r2SCAN meta-GGA predicts that MgCd$_{2}$HgS$_{4}$ (I$\bar{4}$2m, #121) ([100] axis strained by +1.6%, remaining dimensions unchanged) has a computed band gap of 1.55 eV. GAM gives Y$_{6}$Cu$_{4}$AgAu (I4/mmm, #139) a volume of 23.1 Å³/atom. HSE06 hybrid DFT predicts that Zr$_{2}$TiMg$_{3}$ (P4/mmm, #123) has a formation energy of 0.17 eV/atom. SG4 predicts that HgCdSTe (R3m, #160) (ε$_{biax}$ = +2% in the (0001) plane, all other strains zero) has a lowest optical phonon at the zone centre (negative if imaginary) of 23.37 cm⁻¹. r2SCAN meta-GGA predicts that Pd$_{6}$CuAuIn$_{2}$ (P$\bar{1}$, #2) ((001) in-plane biaxial strain of +0.8%) has a density of states within about 0.4 eV of the Fermi level of 0.382 states/eV per atom, an energy relative to the unstrained cell of 1.663 meV/atom and a mean in-plane stress, positive in tension of 2.020 GPa. r2SCAN+rVV10 gives Ti$_{5}$Se$_{6}$ (R$\bar{3}$m, #166) a density of 5.634 g/cm³, a mean distance to the nearest neighbour of 2.560 Å, a lattice constant a of 3.653 Å, a lattice constant c of 54.55 Å and a mean distance from the Ti site to its 6 nearest neighbours of 2.598 Å. mBJ gives Sr$_{2}$IrH$_{5}$ (I4mm, #107) (remark: doubtful) an electron effective mass of 1.21 m_e. GGA-PBEsol predicts that Ga$_{3}$Al$_{5}$PAs$_{7}$ (Pm, #6) ([001] axis strained uniaxially by +0.8%) has a hole mass (harmonic mean over directions) of 0.189 m_e, an energy relative to the unstrained cell of 0.531 meV/atom and a uniaxial stress, positive in tension of 0.991 GPa. MS2 predicts that AgSbH$_{6}$ (P4/mmm, #123) (P4/mmm ordering, 33% unlike pairs) has a density of states within about 0.4 eV of the Fermi level of 0.139 states/eV per atom. GGA-PBEsol gives TaCoNi$_{2}$ (Pmmn, #59) a volume of 11.8 Å³/atom. GGA-PBEsol predicts that Mn$_{7}$Ni (Pmmm, #47) ((001) in-plane biaxial strain of +3%) (remark: doubtful) has a longest distance from Ni to its first shell of neighbours of 2.546 Å and a strain normal to the (001) plane of -2.720 %. optB88-vdW gives Ag2HgBr2I2 (P1) a formation energy of -0.59 eV/atom. vdW-DF-cx gives VPd7 (Fm-3m) a density of states within about 0.2 eV of the Fermi level of 1.469 states/eV per atom, a spin polarisation near the Fermi level of 35.63 % and a largest spin moment on one atom of 1.589 μB. PET-MAD-S 1.6 (machine-learned potential) gives SrCaBeP$_{2}$ (Cmc2$_{1}$, #36) a bulk modulus of 57 GPa. vdW-DF2 gives Cu3AgPd5 (I-4m2) (remark: doubtful: it includes the strain energy of another functional's geometry) a formation energy of 0.20 eV/atom. HSE06+D3 gives C$_{10}$H$_{6}$Te$_{2}$ (P$\bar{1}$, #2) an electron effective mass of 1.78 m_e. PET-MAD-S 1.6 (machine-learned potential) predicts that AuGaO$_{2}$ (P6$_{3}$/mmc, #194) has a volume of 12.0 Å³/atom. GGA-PBEsol gives Bi$_{2}$AlS$_{4}$I (C2/m, #12) a volume of 25.4 Å³/atom. mBEEF gives RuCoSi (P4/nmm, #129) (remark: doubtful) a formation energy of -0.34 eV/atom. DD-r2SCANH predicts that Li2BaGeO4 (I-42m) has a computed band gap of 7.14 eV. DFT-LDA gives Li$_{7}$Ni$_{3}$ (C2/m, #12) a density of states within about 0.2 eV of the Fermi level of 0.547 states/eV per atom. MACE-MPA-0 (machine-learned potential) predicts that Mg$_{4}$Sn$_{2}$STe$_{5}$ (P3m1, #156) has an elastic constant C44 of 26.19 GPa, a Poisson's ratio (Hill average) of 0.274, a longitudinal speed of sound in a polycrystal of 3.778 km/s, a transverse speed of sound in a polycrystal of 2.109 km/s and an elastic Debye temperature of 231.7 K. r2SCAN meta-GGA predicts that MgNbCu$_{2}$ (Fm$\bar{3}$m, #225) has a Poisson's ratio (Hill average) of 0.305, a longitudinal speed of sound in a polycrystal of 5.553 km/s, a transverse speed of sound in a polycrystal of 2.938 km/s and an elastic Debye temperature of 398.6 K. HSE06 hybrid DFT predicts that C15 PuNi$_{2}$ (Fd$\bar{3}$m, #227) (remark: doubtful) has a spin polarisation near the Fermi level of 80.31 % and a largest spin moment on one atom of 5.145 μB. r2SCAN meta-GGA predicts that PdNi$_{6}$Cu$_{2}$In$_{3}$ (P3m1, #156) (remark: doubtful: it includes the strain energy of another functional's geometry) has a formation energy of 0.01 eV/atom. r2SCAN+D3(BJ) gives C$_{6}$N$_{6}$O$_{3}$ (P2$_{1}$/c, #14) (at a pressure of 2 GPa) a lowest optical phonon at the zone centre (negative if imaginary) of 23.50 cm⁻¹. As measured, C30H32N2O2 (P-1) at ambient pressure has a volume of 9.14 Å³/atom (293 K, diffraction). rVV10 predicts that C30H32N2O2 (P-1) (at 4 GPa) (remark: doubtful: the cell isn't fully relaxed) has a volume of 7.2 Å³/atom. r2SCAN meta-GGA gives Ti$_{3}$Co$_{2}$Au$_{3}$ (P$\bar{6}$2m, #189) a volume of 14.9 Å³/atom. DFT-LDA predicts that VCu$_{7}$ (Fm$\bar{3}$m, #225) has a magnetic moment of 0.33 μB/atom. MVS gives ScB$_{4}$P$_{5}$ (I$\bar{4}$, #82) a computed band gap of 1.32 eV. In experiments on YbMn2Ge2 (I4/mmm), the ordered moment is 3.03 μB (powder, for Mn, 10 K, neutron diffraction). LDA+SOC predicts that YbMn$_{2}$Ge$_{2}$ (I4/mmm, #139) (remark: not the ground state; 4f moments left out) has a density of states within about 0.2 eV of the Fermi level of 0.738 states/eV per atom, a largest spin moment on one atom of 2.342 μB and a largest orbital moment on one atom, in size of 0.023 μB. OFR2 predicts that Ba$_{2}$Pt$_{4}$GeSb$_{3}$ (P$\bar{4}$m2, #115) (remark: doubtful: it includes the strain energy of another functional's geometry) has a formation energy of -0.83 eV/atom.